Computed values

CdSnO3 (C2/m, #12), (001) biaxial strain, ε = -1.2%; MACE-MPA-0 (machine-learned potential); cell volume per atom: 14 Å³ per atom
SiGe (Cm), +1.5% shear strain between [010] and [001]; DFT-PBE (remark: doubtful); conduction-band effective mass: 0.27 m0
SnSe2 (Ibam, #72); HSE06@PBE; calculated bandgap: 2.1 eV; vs lab value: SnSe2 (P-3m1): band gap = 1.0 eV (n-type)
Mg2SnSiO6 (R3, #146); MACE-MPA-0 (machine-learned potential); enthalpy of formation: -2.5 eV per atom
GeO2 (P6_422, #181); DFT-r2SCAN; density ρ: 3.546 g/cm3; mean nearest-neighbor separation: 1.728 Å; lattice parameter a: 5.369 Å; c-axis length: 5.889 Å; ⟨d_NN⟩ (Ge site, 4-fold coordination): 1.728 Å; vs lab value: GeO2 (argutite, P42/mnm): density = 6.28 g/cm³ (from X-ray cell)
MnFe2Ge (Fm-3m); DFT-PBE; density ρ: 8.626 g/cm3; mean nearest-neighbor separation: 2.464 Å; lattice parameter a: 5.690 Å; ⟨d_NN⟩ (Fe site, 8-fold coordination): 2.464 Å
LiAu2 (P-3m1); PET-OMat-S (machine-learned potential); enthalpy of formation: -0.3 eV per atom
WCr2B3 (Cmcm, #63); PBE+rVV10L; electronic DOS in a window of about ±0.4 eV centered on the Fermi energy: 0.639 states/eV per atom
NbWS3Se, sheet; DFT-PBEsol (remark: doubtful); E_vac − E_F: 5.9 eV
KYF4 (R-3m, #166); WC; conduction-band effective mass: 0.56 m0
Nb2Mo (P-3m1, #164); PET-OMAD-S (machine-learned potential); G_Hill: 47.85 GPa; Young's modulus (Voigt–Reuss–Hill average): 131.8 GPa; c11: 242.4 GPa; c12: 141.8 GPa; c13: 159.0 GPa; c33: 209.2 GPa
cubic CaF2, (111) biaxial strain, ε = -1%; AM05; conduction-band effective mass: 0.55 m0
K4HgCS (R3m, #160), (0001) biaxial strain, ε = -2%; DFT-PBEsol; lattice parameter a: 5.265 Å; c-axis length: 25.29 Å; density ρ: 3.291 g/cm3; mean nearest-neighbor separation: 2.680 Å; shortest center-to-vertex distance in the Hg coordination polyhedron: 1.998 Å; largest Hg–ligand distance in the first coordination shell: 1.998 Å
L10 IrMn (P4/mmm, #123), (110) biaxial strain, ε = +1.2%; SevenNet-l3i5 (machine-learned potential); cell volume per atom: 13 Å³ per atom; vs lab value: unstrained IrMn (P4/mmm): volume = 13.53 Å³/atom (diffraction)
TiHf2NbO8 (Cmmm, #65); MACE-MPA-0 (machine-learned potential); cell volume per atom: 12 Å³ per atom
AgCu7O4 (C2/m, #12), (001) biaxial strain, ε = +1.5%; DFT-PBEsol; hole effective mass (harmonic mean over directions): 0.713 m0; ΔE vs. the undeformed cell: 0.736 meV/atom; ⟨σ_∥⟩ (tension positive): 0.635 GPa
CdSnSi2O7 (C2, #5); MACE-MPA-0 (machine-learned potential); lowest optical phonon frequency at Γ (imaginary shown as negative): 46.73 1/cm
SnF2 (Fm-3m, #225), using the PbF2 cell parameters; DFT (LDA); mean nearest-neighbor separation: 2.517 Å; ⟨d_NN⟩ (Sn site, 8-fold coordination): 2.517 Å
wurtzite CdSe, (11-20) biaxial strain, ε = -1.6%; DFT-PBEsol; lowest optical phonon frequency at Γ (imaginary shown as negative): 29.34 1/cm
CdSnO2 (P4/nmm, #129); SCAN; electronic DOS in a window of about ±0.2 eV centered on the Fermi energy: 0.169 states/eV per atom
MnCuHg2 (P4/mmm, #123); DFT (LDA); electronic DOS in a window of about ±0.2 eV centered on the Fermi energy: 0.635 states/eV per atom; spin polarization P close to the Fermi level: -46.92 %; largest single-site spin moment (m_max): 3.381 μ_B
laurite (RuS2), +1.5% (001) biaxial strain, out-of-plane dimension fixed; DFT-r2SCAN; ΔE vs. the undeformed cell: 9.237 meV/atom; ⟨σ_∥⟩ (tension positive): 6.679 GPa
ordered AlP0.5As0.5 (R3m, #160), (0001) biaxial strain, ε = -3%; GFN1-xTB (tight binding); cell volume per atom: 21 Å³ per atom
Pb5SSeTe3 (I4mm); DFT-PBE; calculated bandgap: 0.5 eV